First-principles data

Q: What does r2SCAN+D3(BJ) give for HgSbP (Cm, monoclinic)?
A: The shortest bond length from Hg to its first coordination sphere is 3.393 Å and the longest Hg–X distance (X = first-shell neighbor) is 3.743 Å.

Q: What does PET-OMat-S (machine-learned potential) give for SrZnInCd2 (C2, monoclinic)?
A: The mean atomic volume is 26 Å3/atom.

Task: estimate the SevenNet-l3i5 (machine-learned potential) result for Pb2CdS3 (Immm, orthorhombic).
Answer: compression modulus 60 GPa

Task: estimate the DFT (PBEsol) result for CdTi2Mo (P4/mmm, tetragonal) (lattice fixed to that of MgTi2Mo).
Answer: (ρλ)_c 10.84 10⁻¹⁶ Ω m²

Q: What does GFN1-xTB (tight binding) give for γ-Si3N4 (Fd-3m, cubic) (+1.5% uniaxial deformation along [111])?
A: The mean atomic volume is 9 Å3/atom.
When unstrained Si3N4 (P63/m) is measured, the volume is 10.42 Å³/atom (diffraction).

Q: What does DFT (PBEsol) give for Ba2MgS3 (Immm, orthorhombic)?
A: The lowest zone-center optical phonon frequency (negative if imaginary) is -149.1 cm^-1.

Q: What does r2SCAN+SOC give for Pd3AgCu2 (P-3m1, trigonal) (strained +3.6% in shear between [11-20] and [0001])?
A: The theoretical band-gap energy is 0.0 eV.

Q: What does r2SCAN meta-GGA give for Pd3Zn (Pm-3m, cubic) ((001) biaxial strain, ε_∥ = +1.5%, ε_⊥ = 0)?
A: The density of states N(E) averaged over approximately E_F ± 0.2 eV is 1.023 states/eV per atom, the Fermi velocity averaged over the Fermi surface is 3.607 10⁵ m/s, the strain energy is 6.861 meV atom⁻¹ and the mean in-plane stress σ_∥ (positive = tensile) is 4.747 GPa.